We ran rMS-RPBEl on GaIn2AlMg10Ca2 in C2 (remark: doubtful) and found that its density of states within about 0.4 eV of the Fermi energy is 0.344 states/eV per atom.
We ran LDA on the (110) surface of MgMnAu2 in P4/mmm (11.3 Å film) and found that its net magnetization is 1.0 μB per atom.
We ran PET-OMat-S (machine-learned potential) on the point defect Ni(Pd) in Ag2PdCa3 in P4/mmm (1 out of 4) and found that its substitution energy is 1.4 eV.
When W6Mo in Fmmm is calculated with HSE06, the formation enthalpy is 0.0 eV per atom.
When SnLa4Se3 in I4/mmm is calculated with PET-MAD-S 1.6 (machine-learned potential), the B_0 is 62 GPa.
We ran HISS on the (100) surface of BeGeN2 in Pna21 (10.3 Å thick film) and found that its theoretical minimum vertical band gap is 3.302 eV. In the lab, bulk BeGeN2 (Pmc21) shows a band gap of 4.9 eV (powder, diffuse reflectance).
When the (010) surface of MoZr2HfC4 in C2/m (6.4 Å thick film) is calculated with HSE12, the work function Φ is 3.6 eV.
When the neutral point defect La(Rh) in Rh3La2Ge in R-3m (supercell of 24 atoms) is calculated with r2SCAN, the average outward displacement of the defect's nearest neighbors is 0.124 Å and the largest displacement of a host atom is 0.261 Å.
We ran MACE-MPA-0 (machine-learned potential) on the neutral point defect V(O) in HgIr2O6 in P-31m (27-atom supercell, elemental reference states) and found that its ΔE_f is 2.5 eV.
We ran MS-PBEl on Fe2Sr2Ca3BaO12 in P-4 (remark: doubtful: it includes the strain energy of another functional's geometry) and found that its formation enthalpy is -2.0 eV per atom.
We ran LDA on Sn3Ti2S6Se4 in C2/m (remark: doubtful: it includes the strain energy of another functional's geometry) and found that its formation enthalpy is -0.7 eV per atom.
We ran r2SCAN+D4 on the (11-20) surface of CdBaOPo in P63mc (6.7 Å thick film) and found that its EA is 2.7 eV.
When the neutral point defect V(O) (3-fold site) in PdScLa2O6 in C2/m (supercell of 30 atoms) is calculated with HSE03 (remark: doubtful: the average over energy may be far from the value at the Fermi level itself, and can even change the other way), the density of states within about 0.4 eV of the Fermi energy is 0.177 states/eV per atom.
We ran PBEsol on the neutral point defect V(Cd) (site 2 of 4) in Cd4MgSeTe4 in Cm (30-atom supercell, elemental reference states) (remark: doubtful) and found that its ΔE_f is 2.7 eV.
When NiCo4 in I4/m is calculated with HSE12s (remark: doubtful: the cell isn't fully relaxed), the net magnetization is 1.8 μB per atom.
When the neutral point defect V(Ni) in NiNa4TeO6 in P-1 (48-atom supercell, elemental reference states) is calculated with r2SCAN+rVV10 (remark: doubtful: it includes the strain energy of another functional's geometry), the ΔE_f is 4.1 eV.